First-principles data

HgBr2 (mercuric bromide) [P-3m1, #164], 2D slab, 1 layer by rev-vdW-DF2 -> calculated smallest direct gap 1.983 eV [experimental value: bulk HgBr2 (Cmc21): band gap 3.3 eV]
YHOS [P21/m], (010) surface, 9.7 Å film by HISS -> calculated smallest direct gap 4.513 eV
Sr2SnO2S2 [C2/m, #12] by HSE06 -> calculated smallest direct gap 3.719 eV
CsLiI2 [P4/nmm, #129], (100) slab, 11.0 Å film by HISS -> calculated smallest direct gap 5.227 eV
AgZn2GaO4 [I-42m, #121], (100) slab, 9.6 Å film by HSE06 -> calculated smallest direct gap 1.973 eV
In2Ga3P5 [I-4m2, #119] by HSE06 -> calculated smallest direct gap 1.938 eV [experimental value: Ga0.6In0.4P (alloy, F-43m): optical gap 1.85 eV (continuous film 3-3.5 nm thick on GaP(111), made by In ion implantation and annealing, optical absorption edge extrapolation)]
K3F2Br [Immm, #71], (010) slab, 13.1 Å film by HSE06 -> calculated smallest direct gap 4.855 eV
Bi4S3Se3 [Pmc21, #26] by HSEsol -> calculated smallest direct gap 1.563 eV
InGaTe3 [P21/c], (001) surface, 11.0 Å film by HSEsol+SOC -> calculated smallest direct gap 1.445 eV
Ba2ZnNAs [P21/m, #11], (010) slab, 8.3 Å film by HISS -> calculated smallest direct gap 1.535 eV
Cd2SeTe [P4/nmm, #129], (100) slab, 4.2 Å film by r²SCAN -> calculated smallest direct gap 0.970 eV
Sn2SSe3 [P-1, #2] by optB88-vdW -> calculated smallest direct gap 0.713 eV
LaTaN2O [Pmc21, #26], (110) slab, 9.9 Å film by GGA-PBEsol -> calculated smallest direct gap 1.957 eV [experimental value: bulk LaTaN2O (alloy, Imma): band gap 2.0 eV (optical measurement)]
Li2PbGeS3Se [Cm], (010) surface, 18.4 Å film by LDA -> calculated smallest direct gap 2.029 eV
SrMgH4 [Cmc21, #36], (010) slab, 13.3 Å film by sX-LDA -> calculated smallest direct gap 3.574 eV
Sc2Te3 (scandium(III) telluride) [R-3, #148], (10-10) slab, 8.1 Å film by HSE06 -> calculated smallest direct gap 1.153 eV